{"compound": "Co", "space_group": "Im-3m", "method": "DFT (PBE)", "volume [Å³ per atom]": 11.1, "measured": "Co (Fm-3m): volume = 11.17 Å³/atom (diffraction)"}
{"compound": "ordered Sr0.75Ca0.25Se", "space_group": "#65", "system": "-2.4% biaxial strain in the (001) plane, other dimensions held", "method": "DFT (PBE)", "computed band gap [eV]": 2.06}
{"compound": "fcc molybdenum", "method": "DFT (PBE)", "remark": "doubtful: the cell is unstable against strain in DFT", "elastic constant C11 [GPa]": 100.9, "elastic constant C12 [GPa]": 307.4, "elastic constant C44 [GPa]": -26.51}
{"compound": "Re2OsB2 (rhenium osmium boride)", "space_group": "#127", "method": "DFT (r2SCAN)", "computed band gap [eV]": 0.00}
{"compound": "NaOH (caustic soda)", "space_group": "#160", "system": "+1.5% shear strain between [0001] and [11-20]", "method": "mBJ", "electron effective mass [electron masses]": 0.60}
{"compound": "full-Heusler MnPd2Ge", "system": "+3% biaxial strain in the (001) plane", "method": "DFT (PBEsol)", "density [g/cm³]": 9.844, "mean distance to the nearest neighbour [Å]": 2.656, "shortest distance from Pd to its first shell of neighbours [Å]": 2.656, "longest distance from Pd to its first shell of neighbours [Å]": 2.656, "strain normal to the (001) plane [%]": -5.608}
{"compound": "BaFe2SnO6 (barium iron tin oxide)", "space_group": "#146", "method": "DFT (PBE)", "largest spin moment on one atom [μB]": 3.920}
{"compound": "ordered Sb2Se1.5Te1.5", "system": "freestanding sheet", "method": "HSE06@PBE", "ionization energy [eV]": 5.40}
{"compound": "PdNi3Si4 (palladium nickel silicide)", "space_group": "#6", "method": "revPBE", "formation energy [eV per atom]": -0.43}
{"compound": "Si3H", "space_group": "#164", "system": "-1% biaxial strain in the (0001) plane", "method": "PBEsol0", "computed smallest direct gap [eV]": 3.009}
{"compound": "IrV2NbO8 (iridium vanadium niobium oxide)", "space_group": "#65", "method": "DFT (PBEsol)", "magnetic moment [μB per atom]": 0.09}
{"compound": "W3VGeSi7", "space_group": "#8", "method": "PET-OMat-S (machine-learned potential)", "remark": "without LO-TO splitting", "highest zone-center phonon [cm⁻¹]": 421}
{"compound": "Cd2In2O5 (cadmium indium oxide)", "space_group": "#164", "method": "RPBE+D3", "hole mass (harmonic mean over directions) [m_e]": 1.688}
{"compound": "Al3As2Sb", "space_group": "Imm2", "system": "+1.12% shear strain between [100] and [001]", "method": "DFT-LDA", "computed smallest direct gap [eV]": 1.122}
{"compound": "Sn2ZrSe3Te3", "space_group": "#156", "method": "DFT-LDA", "density of states within about 0.2 eV of the Fermi level [states/eV per atom]": 0.323}
{"compound": "MnTe", "space_group": "P63/mmc", "system": "+1% uniaxial strain along [11-20]", "method": "DFT (PBEsol)", "remark": "not the ground state", "largest spin moment on one atom [μB]": 3.505, "energy relative to the unstrained cell [meV/atom]": 0.374, "uniaxial stress, positive in tension [GPa]": 0.599, "measured": "MnTe (P63/mmc): ordered moment = 4.62 μB (for Mn, at 2 K, by neutron diffraction, on a single crystal)"}
{"compound": "BiAs5Se2Te7", "system": "freestanding sheet", "method": "hybrid DFT (HSE06)", "computed smallest direct gap [eV]": 0.998}
{"compound": "InGa3O6", "space_group": "Cm", "system": "at 6 GPa", "method": "HSE06@PBE", "computed band gap [eV]": 3.61, "measured": "(In0.25Ga0.75)2O3 (alloy): band gap = 4.55 eV (PLD film)"}
{"compound": "KBiTiO4 (potassium bismuth titanium oxide)", "space_group": "#129", "method": "AM05", "electron effective mass [electron masses]": 0.82}
{"compound": "NbFe3", "space_group": "Fm-3m", "method": "DFT (r2SCAN)", "remark": "without LO-TO splitting", "highest zone-center phonon [cm⁻¹]": 265}
{"compound": "Li2PtC2 (lithium platinum carbide)", "space_group": "#164", "system": "+1% uniaxial strain along [11-20]", "method": "SevenNet-0 (machine-learned potential)", "energy relative to the unstrained cell [meV/atom]": 0.086, "uniaxial stress, positive in tension [GPa]": 0.204}
{"compound": "MnCr2S4 (manganese thiochromite)", "space_group": "#12", "system": "+1.2% uniaxial strain along [010]", "method": "CHGNet 0.3.0 (machine-learned potential)", "volume [Å³ per atom]": 17.7, "measured": "unstrained MnCr2S4 (Fd-3m): volume = 18.45 Å³/atom (diffraction)"}
{"compound": "Eu5Pt2Ga3 intermetallic", "space_group": "#63", "method": "PBE+U", "magnetic moment [μB per atom]": 3.64}
{"compound": "ZnO", "space_group": "P4/mmm", "method": "hybrid DFT (HSE06)", "computed smallest direct gap [eV]": 3.780, "measured": "ZnO (wurtzite, P63mc): band gap = 3.37 eV"}
{"compound": "B2 MgTl", "system": "+1.5% biaxial strain in the (001) plane", "method": "DFT (r2SCAN)", "lowest optical phonon at the zone centre (negative if imaginary) [cm⁻¹]": 142.0}
{"compound": "MgSnO2", "space_group": "P4mm", "system": "at 6 GPa", "method": "PBE+D3(BJ)", "lattice constant a [Å]": 3.891, "lattice constant c [Å]": 11.71, "density [g/cm³]": 4.916, "mean distance to the nearest neighbour [Å]": 2.080, "shortest distance from Sn to its first shell of neighbours [Å]": 2.226, "longest distance from Sn to its first shell of neighbours [Å]": 2.254}
{"compound": "PdNi2Sn intermetallic", "space_group": "#225", "method": "r2SCAN+rVV10", "density of states within about 0.2 eV of the Fermi level [states/eV per atom]": 0.558, "mean Fermi velocity [10⁵ m/s]": 6.051}
{"compound": "BP (boron monophosphide)", "space_group": "#187", "method": "rev-vdW-DF2", "bulk modulus [GPa]": 71, "measured": "BP (F-43m): bulk modulus = 173 GPa"}
{"compound": "GaSe", "system": "sheet", "method": "DFT (PBEsol)", "mean distance to the nearest neighbour [Å]": 2.446, "height between the outermost atoms [Å]": 4.785, "lattice constant a [Å]": 3.741, "mean distance from the Se site to its 3 nearest neighbours [Å]": 2.460}
{"compound": "Y2PdNi2 intermetallic", "space_group": "#127", "method": "DFT (PBE)", "largest spin moment on one atom [μB]": 0.000}
{"compound": "In3GaSe3S", "space_group": "P3m1", "method": "DFT-LDA", "elastic constant C13 [GPa]": 14.25, "elastic constant C33 [GPa]": 35.75, "elastic constant C44 [GPa]": 11.13, "Poisson's ratio (Hill average)": 0.263}
{"compound": "Mo6GaBi intermetallic", "space_group": "#200", "method": "DFT (PBE)", "density [g/cm³]": 10.79, "mean distance to the nearest neighbour [Å]": 2.543, "lattice constant a [Å]": 5.085, "mean distance from the Bi site to its 12 nearest neighbours [Å]": 2.865}